Computed values

Formula	Space group	Case	Theory	Remark	Highest Γ-point phonon frequency [cm^-1]	experiment
CsAgPo	P4/nmm	-	PBEsol	without LO-TO splitting	95	-
SrMg2Bi2	I4/mmm	-2% biaxial strain parallel to (001)	PBEsol+D3	without LO-TO splitting	277	-
MgLu3O	Pm-3m	-	r²SCAN	without LO-TO splitting	367	-
Sc3RuAg2	P4/mmm	under uniaxial strain of +1% in the [001] direction	PBEsol	without LO-TO splitting	288	-
SrAl2S4	I422	-1.6% biaxial strain in the (110) plane	HSE06	without LO-TO splitting	532	-
Cs2SnF6	P-3m1	-	r²SCAN	doubtful: two programs disagree under PBEsol; without LO-TO splitting	556	-
CuGaSi2O6	R32	-	PBEsol	without LO-TO splitting	833	-
fct FePt	-	-	r²SCAN	without LO-TO splitting	239	-
CuCNTe	P63mc	-	PET-OMat-S (machine-learned potential)	without LO-TO splitting	2162	-
IrPSe	Pmn21	-	r²SCAN	without LO-TO splitting	460	-
Ba4SeTe3	Cmmm	+1.6% biaxial strain in the (001) plane, other dimensions held	PBEsol	without LO-TO splitting	118	-
Ru3Al2Sn	P-3m1	-	MACE-MPA-0 (machine-learned potential)	without LO-TO splitting	272	-
Ca2IrZnC	P4/mmm	-	SOGGA	without LO-TO splitting	823	-
BaSbO3	R-3	-	r²SCAN	without LO-TO splitting	606	BaSbO3 (breathing-distorted cubic perovskite, Fm-3m): highest zone-centre phonon = 672 cm⁻¹ (powder, Raman scattering)
CsMgAgTe2	I-4m2	-	r²SCAN	without LO-TO splitting	249	-
RuAl2	I4/mmm	under uniaxial strain of -1.5% in the [110] direction	MACE-MPA-0 (machine-learned potential)	without LO-TO splitting	423	-
CaPtWO6	P312	on the lattice of SrPtWO6	PET-OMAD-S (machine-learned potential)	without LO-TO splitting	719	-
Mg2CdHgSe4	Pm	+1.5% biaxial strain in the (100) plane	r²SCAN	without LO-TO splitting	288	-
PdNiTe4	P2/m	[001]–[010] shear strain: +4.5%	r²SCAN+D3(BJ)	without LO-TO splitting	217	-
Cu2ZnSnS2Se2	Fmm2	-	PBEsol	without LO-TO splitting	308	-
CaMgZn2In	I-4m2	-	LDA	doubtful: it relaxed to a cell whose proportions differ from the given one's by over 8%; without LO-TO splitting	259	-
Hf4BN3	Pm-3m	-	r²SCAN	without LO-TO splitting	617	-
TiWZn4	F-43m	-	PBEsol	without LO-TO splitting	365	-
In6N3PAs2	P31m	at 4 GPa	r²SCAN	without LO-TO splitting	520	-
MgHg4SeTe4	R3m	-	GAM	without LO-TO splitting	253	-
FePt2Ni	P4/mmm	-	PBEsol	without LO-TO splitting	235	-
hexagonal diamond Si	-	under uniaxial strain of -1% in the [0001] direction	LDA	without LO-TO splitting	514	unstrained Si (4-layer polytype, P63/mmc): highest zone-centre phonon = 516 cm⁻¹ (powder, Raman at room temperature)
ordered In0.25Al0.75As	P-43m	under uniaxial strain of +1.6% in the [001] direction	r²SCAN	without LO-TO splitting	369	-
Sr2HfSe4	I4/mmm	-	PBEsol	without LO-TO splitting	261	-
NaAlSe2	C2/c	-	PBEsol	without LO-TO splitting	410	-
Co2PtNiAlSi	I212121	-1% biaxial strain parallel to (100)	PBEsol	without LO-TO splitting	443	-
white P	P-1	pressure: 0.5 GPa	rVV10	without LO-TO splitting	582	P (orthorhombic A17 black phosphorus, Cmce) at ambient pressure: highest zone-centre phonon = 467 cm⁻¹ (Raman)